First-principles data

alpha-beryllium bromide | PBE0 | V/N 35.4 Å³/atom; vs measured: volume 26.77 Å³/atom (diffraction)
orthorhombic perovskite lanthanum scandate | LDA | V/N 12.7 Å³/atom; vs measured: volume 13.31 Å³/atom (diffraction)
Heusler Ni2TiGa [Fm-3m] | r2SCAN+D4 | V/N 12.3 Å³/atom; vs measured: volume 12.71 Å³/atom (diffraction)
powellite (calcium molybdate) | RPBE | V/N 14.2 Å³/atom; vs measured: volume 12.98 Å³/atom (diffraction)
L12 PbPd₃ | r2SCANh | V/N 16.7 Å³/atom; vs measured: volume 16.16 Å³/atom (diffraction)
chalcopyrite silver indium sulfide [I-42d, No. 122] | MS2 | V/N 24.6 Å³/atom; vs measured: volume 24.16 Å³/atom (diffraction)
pyrite-type zinc disulfide | r2SCAN+D3 | V/N 17.2 Å³/atom
Heusler GaMn₂V [Fm-3m, No. 225] | r²SCAN | V/N 13.8 Å³/atom; vs measured: volume 14.15 Å³/atom (diffraction)
Al₃Pt₂ [P-3m1, No. 164] | r2SCAN+rVV10 | V/N 15.8 Å³/atom
fluorite-type cobalt disilicide [Fm-3m, No. 225] | revPBE+D3 | V/N 12.2 Å³/atom; vs measured: volume 12.87 Å³/atom (diffraction)
Tb₃Fe₅O₁₂ (terbium iron garnet) [Ia-3d, No. 230] | rVV10 | V/N 12.2 Å³/atom; vs measured: volume 12.02 Å³/atom (diffraction)
AgSe₂Tl [P-31m, No. 162] | HSE06+D3 | V/N 26.5 Å³/atom; vs measured: volume 28.01 Å³/atom (diffraction)
hcp holmium [P6₃/mmc, No. 194] | HSE06+D3 | V/N 30.2 Å³/atom; vs measured: volume 31.12 Å³/atom (diffraction)
alpha-NiS [P63/mmc] | r2SCAN+D3 (remark: D3 may have made this false) | V/N 13.8 Å³/atom; vs measured: volume 13.60 Å³/atom (diffraction)
orthorhombic Ruddlesden–Popper La4310 [Cmce, No. 64] | optB88-vdW | V/N 12.2 Å³/atom; vs measured: volume 12.16 Å³/atom (diffraction)
chalcopyrite ZnSnP2 [I-42d] | HSE | V/N 22.8 Å³/atom
alpha-silver orthovanadate | GGA-PBEsol | V/N 14.0 Å³/atom; vs measured: volume 14.55 Å³/atom (153 K, diffraction)
beta-Na2S2 [P63/mmc] | revPBE | V/N 24.0 Å³/atom; vs measured: Na2S2 (R-3m): volume 26.23 Å³/atom (diffraction)
Fe₂B₂O₅ (iron pyroborate) [P-1, No. 2] | PBE+U | V/N 10.5 Å³/atom
YNi₂B₂C (yttrium nickel borocarbide) [I4/mmm, No. 139] | BLYP | V/N 11.3 Å³/atom
cubic potassium niobate | r²SCAN | V/N 12.8 Å³/atom; vs measured: KNbO3 (P4mm): volume 12.98 Å³/atom (diffraction)
GdAl2 [Fd-3m] | HSEsol | V/N 20.1 Å³/atom
Ba2V2Te2O11 [P21/m] | r2SCANh | V/N 16.3 Å³/atom; vs measured: volume 16.18 Å³/atom (293 K, diffraction)
B₄Be₄Na₂O₁₁ [P1, No. 1] | RPBE | V/N 10.2 Å³/atom
AlSc₂ [P6₃/mmc, No. 194] | r²SCAN | V/N 21.3 Å³/atom
rhombohedral B4C [R-3m] | r2SCAN+D3 | V/N 7.3 Å³/atom
olivine LFP | GGA-PBE | V/N 10.6 Å³/atom; vs measured: volume 10.41 Å³/atom (293 K, diffraction)
Ag₇P₃PbS₁₂ [P2₁/c, No. 14] | rev-vdW-DF2 | V/N 21.5 Å³/atom; vs measured: volume 21.37 Å³/atom (293 K, diffraction)
cubic Laves phase Rh₂Sm | SCAN | V/N 17.7 Å³/atom; vs measured: volume 17.86 Å³/atom (diffraction)
anglesite (lead(II) sulfate) [Pnma, No. 62] | LDA | V/N 12.5 Å³/atom
NbNi₂Sn [Fm-3m, No. 225] | AM05 | V/N 14.3 Å³/atom; vs measured: volume 14.74 Å³/atom (diffraction)
double perovskite lanthanum magnesium titanate | RPBE | V/N 12.9 Å³/atom; vs measured: volume 12.10 Å³/atom (diffraction)